formula, symmetry, observed, theory, result
NiPd₂Cu, P4/mmm, -, r²SCAN, colour CIELAB (L*) 84; colour CIELAB (a*) 1; colour CIELAB (b*) 5; colour CIELAB (C*) 5
Sr₂CuGe, P2₁/m, -, r²SCAN, "electrons per atom (filled shells, Cu 3d) 9.8; band centre from the Fermi level (filled shells, Cu 3d) -2.92 eV; electrons per atom (filled shells, Ge 4s) 1.7; band centre from the Fermi level (filled shells, Ge 4s) -8.15 eV; electrons per atom (filled shells, Ge 4p) 4.1; band centre from the Fermi level (filled shells, Ge 4p) -1.78 eV"
stibnite-type BiSbSe₃, -, -, r2SCAN+rVV10, electron mass (along a) 0.30 m_e; electron mass (along c) 0.49 m_e; electron mass (along b) 0.67 m_e
Ag2PtF8, C2/m, -, r²SCAN, energy above hull 42 meV/atom; cohesive energy 3.07 eV/atom; density 6.19 g/cm³; formation energy with spin-orbit coupling -1.411 eV/atom
MgRuF₆, R3̄, -, r²SCAN, quadrupole coupling size (Ru) 279 MHz; highest NQR line (Ru) 83.6 MHz; field gradient Vzz (F) 14.9 ×10²¹ V/m²; field gradient's asymmetry (F) 0.22
ScIr₄CuGa₂, P4/mmm, -, r²SCAN, nearest neighbours (Ir–Cu) 2.59 Å; nearest neighbours (Ir–Ga) 2.59 Å; nearest neighbours (Sc–Ir) 2.68 Å
C10H14O5, P-1, -, r2SCAN+rVV10, mean Bader charge (C) 0.49 e; mean Bader charge (H) 0.07 e; mean Bader charge (O) -1.18 e
Rb₅SbO₅, C2, -, r2SCAN + spin-orbit coupling, valence spin splitting 1 meV; conduction spin splitting 0.00 meV
BaCaSn₃, P4₂/mmc, -, r²SCAN, mean Bader charge (Ba) 1.27 e; mean Bader charge (Ca) 1.34 e; mean Bader charge (Sn) -0.87 e
Ni₃Ir₂, R3̄m, -, r²SCAN, reflectance (450 nm) 71 %; reflectance (550 nm) 69 %; reflectance (633 nm) 71 %; reflectance (650 nm) 71 %
K3Li2TlF9, P-3m1, -, r²SCAN, calculated band gap with spin-orbit coupling 0.00 eV
Cu2HfSeS2, C2/m, -, r²SCAN, mean electron effective mass 0.69 m_e
Mg₂Pd₅P, Pbam, -, r²SCAN, absorption of a small sphere in water (400 to 700 nm) 18 μm²/μm³; absorption of a small sphere in water (700 to 1350 nm) 4.9 μm²/μm³
La₂Pd₆GaB, Pmmn, -, r²SCAN, width of hyperbolic range 0.00 eV; mean interband ε2 from 800 to 2500 nm 36
Li₂YMnSe₄, P2/m, -, r²SCAN, volume 21.1 Å³/atom
EuPdIn₄, Cmcm, -, r²SCAN, nearest neighbours (Pd–In) 2.66 Å; nearest neighbours (In–In) 2.98 Å; nearest neighbours (Eu–In) 3.25 Å
Hf₂ZrFe₄As₄, Pm, -, r²SCAN, largest spin moment within a sphere 2.59 μB
TlCuMnCl6, C2, -, r2SCAN+U+rVV10, nearest neighbours (Cu–Cl) 2.26 Å; nearest neighbours (Mn–Cl) 2.29 Å; nearest neighbours (Tl–Cl) 3.07 Å
LaTaON₂, P2₁/c, "LaTaON2 (alloy, Imma): band gap 2.0 eV (optical measurement); LaTaON2 (perovskite): optical gap 2.0 eV (powder, from absorption onset wavelength, diffuse reflectance)", HSE06, calculated least direct gap 2.52 eV; calculated band gap with spin-orbit coupling 2.24 eV; calculated least direct gap with spin-orbit coupling 2.47 eV
Y₆IrAs₂, P6̄2m, -, r2SCAN+rVV10, mean Bader charge (Y) 1.31 e; mean Bader charge (Ir) -3.55 e; mean Bader charge (As) -2.17 e
La₂NiCu₃, Pmm2, -, r²SCAN, elastic constant (C44) 5.4 GPa; elastic constant (C55) 16.2 GPa; elastic constant (C66) 16.7 GPa
ZrTiN2, I41/amd, -, r²SCAN, shear modulus 168 GPa; Young's modulus 418 GPa; Poisson ratio 0.24; density 6.38 g/cm³; hydrostatic bulk modulus 272 GPa; universal anisotropy index 0.23
Ba₅IrBr₅, C2/m, -, r2SCAN+rVV10, mean electron effective mass 2.90 m_e
BaSrPtZn, R3m, -, r2SCAN+rVV10, volume 34.6 Å³/atom